Computed values

Al<sub>4</sub>CuNiCo<sub>2</sub> (Pmm2, #25); r2SCAN; a 2.826 Å; b-axis length 4.070 Å; lattice parameter c 8.180 Å
Zn<sub>3</sub>RhCa<sub>3</sub> (P-1, #2), strontium substituting for calcium (8-fold site), site fraction 1/12; PBEsol; a 4.159 Å; b-axis length 5.753 Å; lattice parameter c 14.57 Å; average distance from the dopant site to its 8 nearest neighbors 3.183 Å; relative change in mean atomic volume 1.157 %
hexagonal gallium telluride, chlorine substituting for gallium, site fraction 1/16; rVV10; a 4.148 Å; lattice parameter c 17.06 Å; average distance from the dopant site to its 4 nearest neighbors 3.131 Å; relative change in mean atomic volume 0.289 %
AlV<sub>2</sub>Ti<sub>2</sub>N<sub>3</sub> (P6<sub>3</sub>/mmc, #194); r2SCAN; a 2.935 Å; lattice parameter c 22.84 Å
Hg<sub>3</sub>Y (P6<sub>3</sub>/mmc, #194), silver substituting for mercury, site fraction 1/18; r2SCAN; a 6.619 Å; lattice parameter c 4.910 Å; average distance from the dopant site to its 12 nearest neighbors 3.161 Å; relative change in mean atomic volume -0.791 %
Mg2SnZnO4 (Pm), Li substituting for Mg (site 2 of 2), 12.5% Li; r2SCAN; a 5.440 Å; b-axis length 3.340 Å; lattice parameter c 5.874 Å; average distance from the dopant site to its 4 nearest neighbors 2.278 Å; relative change in mean atomic volume -0.814 %
MnCo2Ge (Fm-3m), Be substituting for Mn, 1 in 8; r2SCAN; a 5.660 Å; average distance from the dopant site to its 8 nearest neighbors 2.408 Å; relative change in mean atomic volume -1.355 %
Cu<sub>3</sub>Ag<sub>5</sub> (Pmm2, #25), gold substituting for silver (next to 7 Ag and 6 Cu), site fraction 1/20; r2SCAN; a 2.846 Å; b-axis length 5.755 Å; lattice parameter c 7.405 Å; average distance from the dopant site to its 13 nearest neighbors 2.815 Å; relative change in mean atomic volume 0.068 %
Ga<sub>3</sub>PtMg (I4mm, #107); r2SCAN; a 3.823 Å; lattice parameter c 12.08 Å; theoretical density 8.064 g cm⁻³; mean nearest-neighbour distance 2.589 Å; minimum atomic pair distance r<sub>min</sub> 2.460 Å
Zn<sub>2</sub>Pt<sub>2</sub>La (P2/m, #10), silver substituting for zinc, site fraction 1/12; r2SCAN; a 4.195 Å; b-axis length 4.121 Å; lattice parameter c 5.697 Å; average distance from the dopant site to its 4 nearest neighbors 2.741 Å; relative change in mean atomic volume 0.546 %
Al2Se3, (110) film, about 7 Å thick; PBEsol; a 5.570 Å; b-axis length 12.15 Å; mean nearest-neighbour distance 2.326 Å; thickness t measured between outermost atomic centres 6.316 Å
BaPr2CuO5 (P4/mbm), F substituting for O (4-fold site), 1 in 20; PBEsol; a 6.600 Å; lattice parameter c 5.814 Å; average distance from the dopant site to its 4 nearest neighbors 2.536 Å; relative change in mean atomic volume 0.765 %
Sc<sub>8</sub>C<sub>3</sub>O (R-3m, #166), zirconium substituting for scandium (next to 3 C), site fraction 1/16; r2SCAN; a 6.585 Å; lattice parameter c 16.26 Å; average distance from the dopant site to its 3 nearest neighbors 2.250 Å; relative change in mean atomic volume -0.084 %
Ta<sub>2</sub>Hf<sub>2</sub>Se<sub>2</sub>Te<sub>5</sub>S (Cm, #8); r2SCAN+rVV10; a 13.00 Å; b-axis length 7.513 Å; lattice parameter c 9.218 Å; conventional unit-cell parameter β 134.3 degrees
K2WCl4Br2 (I4/m); r2SCAN; a 6.919 Å; lattice parameter c 10.55 Å
V<sub>2</sub>Zr<sub>3</sub>C<sub>5</sub> (R-3m, #166), titanium substituting for zirconium (site 2 of 2), site fraction 1/12; r2SCAN (remark: doubtful: the cells may differ in a second way, such as a distortion that only some of them made, so their differences needn't come from the stated change); a 3.186 Å; lattice parameter c 38.37 Å; relative change in mean atomic volume -1.062 %
Nb<sub>3</sub>Te (Pm-3n, #223), cadmium substituting for niobium, site fraction 1/24; r2SCAN; a 5.290 Å; average distance from the dopant site to its 14 nearest neighbors 3.117 Å; relative change in mean atomic volume 1.246 %
ordered Si<sub>0.5</sub>Sn<sub>0.5</sub> (P-3m1, #164), phosphorus substituting for silicon (next to 4 Sn), 6.25% P substitution; r2SCAN; a 4.259 Å; lattice parameter c 13.86 Å; average distance from the dopant site to its 4 nearest neighbors 2.632 Å; relative change in mean atomic volume 0.293 %
Bi<sub>2</sub>CdRa<sub>2</sub> (C2/c, #15), zinc substituting for cadmium, site fraction 1/6; r2SCAN; a 10.66 Å; b-axis length 15.00 Å; lattice parameter c 7.429 Å; average distance from the dopant site to its 4 nearest neighbors 2.914 Å; relative change in mean atomic volume -0.820 %
Co<sub>5</sub>V<sub>2</sub>Ta (I4/mmm, #139); PBEsol; a 3.600 Å; lattice parameter c 14.11 Å; theoretical density 10.49 g cm⁻³; mean nearest-neighbour distance 2.478 Å; minimum atomic pair distance r<sub>min</sub> 2.455 Å
Cu<sub>2</sub>Mg<sub>2</sub>Sr<sub>3</sub>As<sub>4</sub> (P-3m1, #164); r2SCAN; a 4.317 Å; lattice parameter c 15.98 Å
Al<sub>4</sub>TaTi (I-4m2, #119), tin substituting for aluminum (next to 8 Al and 4 Ti), site fraction 1/16; r2SCAN; a 3.972 Å; lattice parameter c 24.49 Å; average distance from the dopant site to its 12 nearest neighbors 2.854 Å; relative change in mean atomic volume 1.964 %
NaSrGaF6 (P312), O substituting for F, 16.7% O; HSE06; a 5.554 Å; lattice parameter c 5.115 Å; average distance from the dopant site to its nearest neighbor 1.927 Å; relative change in mean atomic volume 2.364 %
Th3P4-type La<sub>3</sub>Te<sub>4</sub>; r2SCAN; a 9.716 Å [observed: a = 9.619 Å (diffraction)]
IrFe<sub>3</sub> (Fm-3m, #225); r2SCAN; a 5.883 Å; theoretical density 11.74 g cm⁻³; mean nearest-neighbour distance 2.547 Å; average nearest-neighbor distance around Fe (CN = 8) 2.547 Å
Zn<sub>2</sub>Cd<sub>3</sub>Se<sub>3</sub>Te<sub>2</sub> (P1, #1); r2SCAN; a 4.314 Å; b-axis length 6.098 Å; lattice parameter c 11.48 Å
Pt<sub>2</sub>IrLa<sub>3</sub> (C2/m, #12), nickel substituting for platinum (site 1 of 2), site fraction 1/12; r2SCAN; a 13.85 Å; b-axis length 4.596 Å; lattice parameter c 9.792 Å; average distance from the dopant site to its 8 nearest neighbors 2.927 Å; relative change in mean atomic volume -0.531 %
AlGaPSb (P2/m, #10); r2SCAN; a 7.157 Å; b-axis length 4.121 Å; lattice parameter c 7.178 Å; theoretical density 4.136 g cm⁻³; mean nearest-neighbour distance 2.463 Å; conventional unit-cell parameter β 108.9 degrees
Fe3Al2Si (P63/mmc); r2SCAN; a 4.808 Å; lattice parameter c 7.420 Å; theoretical density 5.580 g cm⁻³; mean nearest-neighbour distance 2.457 Å; minimum atomic pair distance r<sub>min</sub> 2.330 Å
ZnNi<sub>2</sub>Ca<sub>2</sub> (Immm, #71); r2SCAN; a 4.120 Å; b-axis length 5.245 Å; lattice parameter c 8.752 Å; theoretical density 4.617 g cm⁻³; mean nearest-neighbour distance 2.666 Å; minimum atomic pair distance r<sub>min</sub> 2.463 Å
Ru5RhPt2 (P3m1); r2SCAN; a 2.719 Å; lattice parameter c 17.51 Å; theoretical density 14.79 g cm⁻³; mean nearest-neighbour distance 2.632 Å; minimum atomic pair distance r<sub>min</sub> 2.569 Å
AlWO<sub>4</sub> (C2/m, #12); PBEsol; a 9.120 Å; b-axis length 5.718 Å; lattice parameter c 4.563 Å [observed: a = 9.069, b = 5.705, c = 4.541 Å (X-ray diffraction, on the paper's own axes)]